SevenNet-l3i5 (machine-learned potential) run on Sr2RhPtSi2 [P-4m2] (remark: doubtful: it relaxed to a cell whose proportions differ from the given one's by over 8%) finished: formation energy = -0.78 eV atom⁻¹
DFT (PBEsol) run on Sn6AgNi [P3, no. 143] finished: formation energy = -0.03 eV atom⁻¹
PET-OMat-S (machine-learned potential) run on Ga2Ni3Co3Nb4 [Pm, no. 6] finished: formation energy = -0.28 eV atom⁻¹
r2SCAN meta-GGA run on Ga7Cd [Fm-3m, no. 225] finished: formation energy = 0.14 eV atom⁻¹
HSE06 hybrid DFT run on Mn6C2O [P-42_1m, no. 113] (remark: doubtful: it includes the strain energy of another functional's geometry) finished: formation energy = -0.01 eV atom⁻¹
HSE06 hybrid DFT run on URbF6 [R-3, no. 148] finished: formation energy = -3.72 eV atom⁻¹; vs measured: URbF6 (C2/m): formation enthalpy = -2720 kJ/mol (298.15 K, solution calorimetry)
rVV10 run on NiO2 [Fm-3m, no. 225] finished: formation energy = -0.44 eV atom⁻¹
rev-vdW-DF2 run on V2Se5 [P2_1/m, no. 11] finished: formation energy = -0.39 eV atom⁻¹